crystal; symmetry; case; functional; remark; result; experimental value
A15 V₃Ir; -; -; DFT (r2SCAN); without LO-TO splitting; ω_max(Γ) 344 cm⁻¹; -
GaAs; -; [110] axis strained uniaxially by -2.4%; Tersoff (force field); -; V/N 22.3 Å³/atom; unstrained GaAs (F-43m): volume 22.59 Å³/atom (diffraction)
RbN₃; R3̄m, no. 166; -; DFT (r2SCAN); -; electron effective mass 0.94 m₀; -
RuSiO₄; I4₁md, no. 109; -; DFT (LDA); -; V/N 8.9 Å³/atom; -
RuAl; P2₁3, no. 198; using the PtAl cell parameters; DFT (LDA); -; mean density of states in a window of roughly ±0.2 eV centred on EF 0.820 states/eV per atom; -
TiMoC; P3m1, no. 156; -; DFT (PBEsol); -; min. optical phonon freq. at Γ (imag. as negative) 179.7 cm⁻¹; -
NbRuRhCu; P4mm, no. 99; using the NbRuRhAl cell parameters; vdW-DF2; -; "mean density of states in a window of roughly ±0.2 eV centred on EF 0.640 states/eV per atom; mean magnitude of the group velocity on the Fermi surface 3.590 10⁵ m/s"; -
Na₂PdH₂; I4/mmm, no. 139; -; DFT (r2SCAN); -; mean density of states in a window of roughly ±0.2 eV centred on EF 0.061 states/eV per atom; -